* BaCaPd in P21/m, No. 11: PET-OMat-S (machine-learned potential) formation energy -0.48 eV per atom
* ordered SrSn2Sb1.5As0.5 in Cm, No. 8: HSE06 formation energy -0.49 eV per atom
* ZrWCoSi2 in I-4m2, No. 119: HSE06 (remark: doubtful) volume 15.3 Å³ per atom
* In2O3 in P63/mmc, No. 194: LC-ωPBE+SOC lowest optical phonon at the zone centre (negative if imaginary) 71.01 cm⁻¹
* W4CuGa in I422, No. 97: HSE06 formation energy 0.36 eV per atom
* orthorhombic BeSiN2 in Pna21, No. 33: r2SCAN volume 8.3 Å³ per atom; vs measured: volume 8.36 Å³/atom (diffraction)
* In4AlPAs4 in Imm2, at 3 GPa: HSE06 (remark: without LO-TO splitting) highest zone-center phonon 371 cm⁻¹
* BeZn4SeTe4 in Imm2, No. 44, (001) plane strained biaxially by +1.5%: PET-OMAD-S+D3(BJ) (machine-learned potential) energy relative to the unstrained cell 2.324 meV/atom, mean in-plane stress, positive in tension 1.025 GPa
* Z-phase TaCrN in P4/nmm, No. 129: r2SCAN lattice constant a 2.995 Å, lattice constant c 7.376 Å, density 12.40 g/cm³, mean distance to the nearest neighbour 2.102 Å, shortest distance from Ta to its first shell of neighbours 2.148 Å, longest distance from Ta to its first shell of neighbours 2.316 Å
* B3N2As in I-4m2, +0.75% uniaxial strain along [110]: r2SCAN mean transverse strain -0.133 %
* VTaNbC3 in Imm2, No. 44: PBEsol bulk modulus 323 GPa
* Ti2RhNi in P4/mmm, No. 123, in the Sc2RhNi lattice: PET-OMat-S (machine-learned potential) lowest optical phonon at the zone centre (negative if imaginary) 36.92 cm⁻¹
* ordered NaIn0.5Al0.5Se0.5S1.5 in P1, No. 1: PBEsol (remark: without LO-TO splitting) highest zone-center phonon 442 cm⁻¹
* NbPtGa in F-43m, No. 216, uniaxially strained by +2% along [001]: MS-PBEl volume 18.2 Å³ per atom
* Al4BNPAs3 in Cm, No. 8: LC-ωPBE theoretical band gap 4.97 eV
* 4H-SnS2: HISS+SOC theoretical band gap 2.07 eV; vs measured: band gap 2.22 eV (4-layer polytype, optical absorption)
* MgPd2Sn in Fm-3m, No. 225: PET-MAD-S 1.6 (machine-learned potential) (remark: without LO-TO splitting) highest zone-center phonon 237 cm⁻¹
* BaIrNiCu in R3m, No. 160, (0001) plane strained biaxially by +1.6%: HSE06 volume 21.5 Å³ per atom
* VRuPt2 in P4/mmm, on the lattice of VFePt2: r2SCAN (remark: without LO-TO splitting) highest zone-center phonon 233 cm⁻¹
* YZrCu2 in Amm2, No. 38: r²SCAN+SOC density of states within about 0.2 eV of the Fermi level 1.040 states/eV per atom, mean Fermi velocity 2.068 10⁵ m/s
* Y2PbSnO6 in R-3: evGW@r²SCAN theoretical smallest direct gap 4.791 eV
* SnSi3 in P-4m2: GW (G0W0 from r²SCAN) theoretical smallest direct gap 1.066 eV
* ordered Ca2SiSe3.5S0.5 in Pm, No. 6: PBEsol hole mass (harmonic mean over directions) 0.888 m_e, shear modulus (Hill average) 19.30 GPa, Young's modulus (Hill average) 49.55 GPa, highest zone-centre vibration of the computed cell 473.6 cm⁻¹, energy of mixing from Ca2SiS4 and Ca2SiSe4 in the Ama2 structure -6.77 meV/atom, Poisson's ratio (Hill average) 0.284
* Ir3Te8 in R-3: HSE06 density of states within about 0.4 eV of the Fermi level 0.284 states/eV per atom